DFT results

- Al$_{3}$Rh$_{5}$ in Cmmm, ε$_{biax}$ = +1% in the (010) plane: PBEsol average DOS within approximately ±0.2 eV of the Fermi level 0.655 states/eV per atom, energy relative to the unstrained structure 2.880 meV/atom, avg. in-plane stress (+ = tension) 3.315 GPa
- SnCr$_{2}$Nb$_{6}$ in Imm2, ε$_{biax}$ = -3% in the (001) plane: MS2 average DOS within approximately ±0.2 eV of the Fermi level 0.998 states/eV per atom
- Cu$_{4}$Ni$_{5}$Rh in P4/mmm: PBEsol+SOC average DOS within approximately ±0.2 eV of the Fermi level 1.391 states/eV per atom, largest local spin magnetic moment μ$_{spin}$ 0.423 μB, maximum absolute site-resolved orbital moment m$_{orb}$ 0.030 μB
- Ga$_{2}$CuTi in Cmcm, fixed ScCuGa$_{2}$ cell: HSE12 average DOS within approximately ±0.2 eV of the Fermi level 0.361 states/eV per atom
- Ga$_{4}$BAs$_{4}$Sb in R3m: v2-sregTM average DOS within approximately ±0.2 eV of the Fermi level 0.046 states/eV per atom
- WN in Pnma: LDA (VWN) average DOS within approximately ±0.2 eV of the Fermi level 0.414 states/eV per atom
- CoSbTe in Pmn21: r2SCAN average DOS within approximately ±0.2 eV of the Fermi level 0.285 states/eV per atom
- MnSmSi in P4/nmm: PBEsol average DOS within approximately ±0.2 eV of the Fermi level 3.431 states/eV per atom, degree of spin polarisation around E$_{F}$ 69.37 %, largest local spin magnetic moment μ$_{spin}$ 5.469 μB
- Co5PbGe in P4/mmm: HSEsol average DOS within approximately ±0.2 eV of the Fermi level 0.283 states/eV per atom, degree of spin polarisation around E$_{F}$ -16.94 %, largest local spin magnetic moment μ$_{spin}$ 1.989 μB
- PdPtGe$_{2}$ in Pmn2$_{1}$, ε$_{biax}$ = +0.75% in the (001) plane: rev-vdW-DF2 average DOS within approximately ±0.2 eV of the Fermi level 0.268 states/eV per atom
- Mo$_{5}$TiGe$_{2}$ in P$\bar{4}$m2, under 12 GPa pressure: PBEsol average DOS within approximately ±0.2 eV of the Fermi level 0.436 states/eV per atom
- PtCo in P$\bar{3}$m1, ε$_{biax}$ = -0.5% in the (0001) plane: LDA average DOS within approximately ±0.2 eV of the Fermi level 0.727 states/eV per atom, average electron speed at the Fermi level 4.851 10⁵ m/s, degree of spin polarisation around E$_{F}$ -42.16 %, largest local spin magnetic moment μ$_{spin}$ 1.819 μB, orbital magnetic moment of the most magnetic element 0.097 μB; vs lab value: PtCo (P4/mmm): ordered moment 1.7 μB (for Co, on a powder)
- Ti4CuAl5 in P4/mmm: PBEsol average DOS within approximately ±0.2 eV of the Fermi level 0.740 states/eV per atom
- Sn$_{2}$GeTe$_{6}$ in P$\bar{3}$m1: LDA average DOS within approximately ±0.2 eV of the Fermi level 0.558 states/eV per atom
- WMnFeAl in F-43m: PBEsol average DOS within approximately ±0.2 eV of the Fermi level 0.250 states/eV per atom, average electron speed at the Fermi level 2.211 10⁵ m/s, shear modulus (VRH average) 150.7 GPa, E$_{VRH}$ 380.2 GPa, elastic modulus C$_{11}$ 463.1 GPa, elastic modulus C$_{12}$ 167.1 GPa
- Cu$_{7}$Rh$_{3}$ in Cm: BEEF-vdW average DOS within approximately ±0.2 eV of the Fermi level 0.769 states/eV per atom